compound, symmetry, case, functional, V/N [Å3/atom], expt.
Ga2Al5As2Sb5, No. 160, -, PBEsol, 27, -
ordered ZnS0.5Se0.5, No. 156, +1.5% [0001] uniaxial strain, r²SCAN, 21, -
Sc2RuIn, P4/mmm, -, HSE06, 19, "volume = 19.23 Å³/atom (293 K, diffraction)"
Sn2GePb5, No. 35, "(001) biaxial strain, ε = +1%", PBEsol, 37, -
c-trizirconium tetranitride, -, "(001) biaxial strain, ε = -2%", r2SCAN+SOC, 11, unstrained Zr3N4 (I-43d): volume = 10.94 Å³/atom (diffraction)
TiCuGe, No. 129, -, PBEsol, 14, -
Ta3Rh, No. 223, -, HISS+SOC, 17, -
CaC2N2Se2, No. 15, -, r2SCAN+D3(BJ), 18, -
hafnium(IV) sulfide, No. 186, -, HSE06+D3(BJ), 21, -
In3AlP2As2, No. 156, -4.5% [1-100] uniaxial strain, LDA, 24, -
Be2HgZnTe4, No. 25, -, B1WC, 26, -
La2Ga2TeSe3, No. 6, -, PET-OMat-S (machine-learned potential), 26, -
LaIn2BiTe3S, Pm, -, r²SCAN, 35, -
ordered Mg0.4Cd0.6Se, No. 166, -, r²SCAN, 22, -
L12 yttrium trialuminide, -, -, vdW-DF3-opt2, 19, -
ordered Mg0.2Zn0.8Te, No. 166, -, r²SCAN, 24, -
LuTaN2O, No. 26, -, MACE-MPA-0 (machine-learned potential), 13, -
ordered ZnS0.5Te0.5, No. 156, +1.5% [0001] uniaxial strain, LDA, 23, -
Zn2OCl2, No. 164, -, HSE06+D3, 16, -
copper(II) metavanadate, No. 2, -1% [001] uniaxial strain, MACE-MPA-0+D3(BJ) (machine-learned potential), 12, -
HfZr2AlC4, Pmmm, -, r²SCAN, 12, -
Pd2In3, No. 164, +1% [11-20] uniaxial strain, r²SCAN, 20, -
Hg3ZnTe4, Pm, -2.4% uniaxial strain along [100], PET-MAD-S 1.6+D3(BJ) (machine-learned potential), 33, -
Ba2TlTaO6, No. 225, -, r²SCAN, 15, -
Na2ZnSnSTe3, Cm, -, PBEsol, 32, -
SrCuZn, No. 129, -, PET-MAD-S 1.6 (machine-learned potential), 24, -
AuNO2F6, No. 10, under 0.5 GPa pressure, HSE06+D3(BJ), 13, -
ordered Sn0.875Si0.125, No. 160, "(11-20) biaxial strain, ε = +0.75%", HSEsol, 32, -
Cd2Rh2Ge, No. 12, -, PET-OMat-S (machine-learned potential), 18, -
LaPtBiO6, No. 149, -, r²SCAN, 15, -
bulk Janus 3R-MoSSe, -, under 2 GPa pressure, HSE06+D3(BJ), 17, -
Sr2GaBiO6, No. 12, -, PBEsol, 13, -